First-principles data

Q: What does DFT (r2SCAN) give for W (Im-3m)?
A: The cell volume per atom is 16 Å^3/atom.
As measured, it has a volume of 15.85 Å³/atom (diffraction).

Q: What does DFT (PBEsol) give for RuCoAl2 (I4/mmm)?
A: The cell volume per atom is 12 Å^3/atom.

Task: estimate the BLYP result for TlBiS2 (thallium bismuth disulfide) (R-3m) (at 2 GPa).
Answer: cell volume per atom 29 Å^3/atom
In experiments on TlBiS2 (R-3m) at ambient pressure, the volume is 26.59 Å³/atom (295 K, diffraction).

Q: What does rev-vdW-DF2 give for WNbSSe3 (P3m1)?
A: The cell volume per atom is 21 Å^3/atom.

Task: estimate the Stillinger-Weber (force field) result for Cd3Zn2S3Se2 (R3m) (under uniaxial strain of -4.5% in the [1-100] direction).
Answer: cell volume per atom 23 Å^3/atom

Task: estimate the DFT (PBE) result for Rh2O3(II)-type indium sesquioxide (under biaxial strain of -1% in the (100) plane).
Answer: cell volume per atom 13 Å^3/atom
Experimentally, unstrained In2O3 (R-3c) has a volume of 12.61 Å³/atom (diffraction).

Q: What does DFT-LDA give for WMo3Se8 (Imm2)?
A: The cell volume per atom is 20 Å^3/atom.

Q: What does DFT (PBE) give for VAg3 (Pm-3m)?
A: The cell volume per atom is 18 Å^3/atom.

Task: estimate the DFT (PBEsol) result for AsRuO3 (R3m).
Answer: cell volume per atom 13 Å^3/atom

Q: What does DFT (PBE) give for PtPdSi2 (Pmn2_1) (under uniaxial strain of -4.5% in the [100] direction)?
A: The cell volume per atom is 15 Å^3/atom.

Task: estimate the PET-MAD-S 1.6 (machine-learned potential) result for TiTa2NbN4 (R3m) (at 8 GPa).
Answer: cell volume per atom 10 Å^3/atom

Task: estimate the rev-vdW-DF2 result for Sc2Ge2Te5 (P-3m1).
Answer: cell volume per atom 29 Å^3/atom